First-principles data

nevskite (BiSe), uniaxial strain ε = +1.5% along [1-100]
functional: GFN1-xTB (tight binding)
volume: 26.8 Å³ per atom
measured: unstrained BiSe (Fm-3m): volume 26.87 Å³/atom (diffraction)

C3H9ISn in P21/m, at 4.5 GPa
functional: r2SCAN+D3(BJ)
volume: 10.1 Å³ per atom

Mg2Ge3 in Pnnm
functional: DFT (PBEsol)
volume: 20.5 Å³ per atom

Lu2ZnNi2 in Immm, uniaxial strain ε = -1.5% along [100]
functional: PET-OMat-S (machine-learned potential)
volume: 17.4 Å³ per atom

Tl2H4AsPO8 in C2
functional: DFT (r2SCAN)
volume: 13.6 Å³ per atom

NiPbH6 in R-3m, +1.2% biaxial strain in the (10-10) plane
functional: DFT (r2SCAN)
volume: 9.3 Å³ per atom

Ti2Nb2WRu3 in I4mm
functional: DFT (PBEsol)
volume: 15.1 Å³ per atom

FePbGe in Ima2
functional: MACE-MPA-0 (machine-learned potential)
volume: 18.6 Å³ per atom

PtPd6Hg in P4/mmm
functional: PET-OMat-S (machine-learned potential)
volume: 16.0 Å³ per atom

HgB4O7 in Cmcm
functional: DFT (r2SCAN)
volume: 8.4 Å³ per atom

Au2Sn3Pb in P-4m2
functional: DFT (PBEsol)
volume: 25.5 Å³ per atom

InGaAl8As4P6 in Pm, -1.5% (001) biaxial strain
functional: DFT (r2SCAN)
volume: 21.4 Å³ per atom

Ge3SeTe2 in P3m1
functional: rev-vdW-DF2
volume: 26.0 Å³ per atom

NiAs-type AlAs
functional: GFN1-xTB (tight binding)
remark: doubtful: it relaxed to a cell whose proportions differ from the given one's by over 8%
volume: 16.7 Å³ per atom
measured: AlAs (F-43m): volume 22.67 Å³/atom (diffraction)

YTaN2O in P3221
functional: DFT (PBEsol)
volume: 12.3 Å³ per atom

In2GaBNP3 in P1, +2% (010) biaxial strain
functional: SevenNet-0+D3(BJ) (machine-learned potential)
volume: 17.7 Å³ per atom